Simulation summary

* LaCsNF (R3m, #160): PBE bulk modulus 49 GPa
* B1 AlN(001) surface, film 16.2 angstroms in thickness: PBEsol average nearest-neighbour interatomic distance 2.016 Å, slab thickness d between the centres of the outermost atoms 14.24 Å, shortest interatomic distance 1.996 Å
* Sc3Al2InN6 (C2/m): optB88-vdW average electron effective mass 0.46 m_0
* AlAs, (110) surface slab, thickness t ≈ 14 Å: PBE ionization potential (IP) 5.2 eV
* LiAg2 (P2/m), (001) surface, 20.2 Å film: r2SCAN surface energy per unit area 0.9 J/m²
* Ti4CN(100) surface (I-4m2, #119), film 6.2 angstroms in thickness: PBEsol work function 3.5 eV
* rhombohedral LaOF: SevenNet-0 (machine-learned potential) volume 16 Å3/atom; vs experiment: volume 15.96 Å³/atom (diffraction)
* AlBN2(010) surface (Cm, #8), film 4.1 angstroms in thickness: LDA (remark: doubtful: it includes the strain energy of another functional's geometry) surface energy per unit area 2.5 J/m²
* AlGa4In3P8 (Pm, #6), neutral V_In (site 1 of 3), 32-atom supercell, elemental reference states: rev-vdW-DF2 (remark: doubtful: it includes the strain energy of another functional's geometry) defect formation enthalpy ΔH_f 3.8 eV
* TaMoN (P4/nmm), (100) surface, 7.7 Å film: PBE average nearest-neighbour interatomic distance 2.116 Å, slab thickness d between the centres of the outermost atoms 6.183 Å, shortest interatomic distance 1.996 Å
* HfTiO4 (P21/m), (010) surface, 5.5 Å film: PBE surface energy per unit area 0.9 J/m²
* NiCoRu2(110) surface (Pmmm, #47), film 6.3 angstroms in thickness: MACE-MPA-0 (machine-learned potential) surface energy per unit area 2.2 J/m²
* BiIn2 (P-6m2, #187): r2SCAN D(E) averaged from about 0.4 eV below to about 0.4 eV above E_F 0.446 states/eV per atom
* TlSe-type TlInS2 (I4/mcm), (100) surface, 15.5 Å film: PBEsol conduction band minimum below the vacuum level 4.8 eV
* Ca2BaAs2(100) surface (Cmc21, #36), film 6.9 angstroms in thickness: HSE06@PBE calculated minimum direct energy gap 0.922 eV
* Ba5SrPbSnO2 (P4/mmm): LDA theoretical density 6.266 g/cm³, average nearest-neighbour interatomic distance 2.841 Å, unit-cell parameter a 5.351 Å, c-axis lattice parameter 10.48 Å, mean interatomic distance between strontium and its 2 nearest neighbouring atoms 2.488 Å, mean interatomic distance between barium and its 2 nearest neighbouring atoms 2.691 Å